Computed values

Ag8In3 (space group C2/m) by PET-OMAD-S (machine-learned potential) → enthalpy of formation -0.05 eV/atom
LiRaAgAs2 (space group I-4m2), neutral Ag-on-Li antisite, 25-atom cell, from the pure elements by MS-B86bl (remark: doubtful: it includes the strain energy of another functional's geometry) → defect formation energy 1.17 eV
CaPdF4 (space group I4/mcm, tetragonal), Bi_{Ca} center, 1 in 4 by r2SCAN+rVV10 (remark: doubtful) → substitution energy E_sub 5.92 eV
In2Te5 (space group Cmc21, orthorhombic) by rev-vdW-DF2 → average volume per atom 34.7 Å³/atom; vs experiment: In2Te5 (C2/c): volume 35.19 Å³/atom (diffraction)
BaSrAu4 (space group P6/mmm), (11-20) surface, 4.8 Å film by r²SCAN → calculated Eg 0.00 eV
Ti6PtTe2 (space group P-62m, hexagonal) by r²SCAN → average volume per atom 18.1 Å³/atom
Ba2YO3F (space group P4/nmm, tetragonal), (100) surface plane, 4.3 Å film by BLYP (remark: doubtful) → calculated minimum vertical band gap 3.533 eV
Y5Sn3 (space group P63/mcm, hexagonal), Sr_{Y} center (15-fold site), 1 in 20 by HSEsol → DOS near EF (about ±0.4 eV) 0.463 states/eV per atom
PbBi2S4 (space group R-3m, rhombohedral), 2D sheet, 2 layers by r2SCAN+rVV10 → cleavage energy 0.28 J m-2
SrGeTeO6 (space group P312, trigonal), (11-20) surface plane, 10.2 Å film by HSE06 → ionization energy 7.95 eV
BaMn2Ge2 (space group I4/mmm, tetragonal), Cs_{Ba} center, 1 in 5 by GGA-PBEsol → substitution energy E_sub 2.05 eV
SrAgZnSi2 (space group I-4m2, tetragonal), In_{Zn} center, 1 in 5 by GGA-PBEsol → DOS near EF (about ±0.4 eV) 0.217 states/eV per atom